Computed values

Q: What does PET-MAD-S 1.6 (machine-learned potential) give for N6Nb5Zr [R32] (+3% biaxial strain in the (10-10) plane)?
A: The volume is 11.4 Å³/atom.

Q: What does rVV10 give for MoSe4W [P-6m2]?
A: The volume is 21.4 Å³/atom.

Q: What does r2SCAN meta-GGA give for L12 Ir3Ta?
A: The volume is 14.9 Å³/atom.
When Ir3Ta (Pm-3m) is measured, the volume is 14.70 Å³/atom (diffraction).

Task: estimate the PBE+D3 result for Ge9Si [R3m] (-3.6% biaxial strain in the (0001) plane).
Answer: volume 22.1 Å³/atom

Task: estimate the DFT (PBE) result for Al2C3Hf5 [R-3m] (-2.4% biaxial strain in the (0001) plane).
Answer: volume 15.3 Å³/atom

Q: What does r2SCAN meta-GGA give for AlAs6Ga3In2 [Cm]?
A: The volume is 24.6 Å³/atom.

Task: estimate the PBE+D3(BJ) result for rock-salt magnesium oxide (-2.4% uniaxial strain along [111]).
Answer: volume 9.3 Å³/atom
Measurements on unstrained MgO (Fm-3m) find a volume of 9.34 Å³/atom (diffraction).

Q: What does DFT (PBE) give for hafnium carbide [P63mc]?
A: The volume is 15.8 Å³/atom.

Task: estimate the rigid-ion Morse (force field) result for Mg3O4Zn [R-3m] (-2.25% biaxial strain in the (10-10) plane).
Answer: volume 9.1 Å³/atom

Q: What does PBE+D3(BJ) give for MoSeTe [R3m]?
A: The volume is 21.8 Å³/atom.

Task: estimate the CHGNet 0.3.0 (machine-learned potential) result for C2HfSi [P63mc].
Answer: volume 12.7 Å³/atom

Q: What does DFT (PBEsol) give for CoGe2RuSi2 [R-3m]?
A: The volume is 14.5 Å³/atom.

Task: estimate the DFT (PBE) result for Cd2CrO4 [I4/mmm] (at 10 GPa).
Answer: volume 11.3 Å³/atom

Task: estimate the DFT (PBEsol) result for Cl6NbZr [Fm-3m].
Answer: volume 29.1 Å³/atom

Task: estimate the revPBE+D3(BJ) result for AgIO4 [I-42m].
Answer: volume 16.6 Å³/atom
In experiments on AgIO4 (I41/a), the volume is 14.51 Å³/atom (diffraction).

Q: What does MACE-MPA-0 (machine-learned potential) give for O4Y2Zn [R3m]?
A: The volume is 14.9 Å³/atom.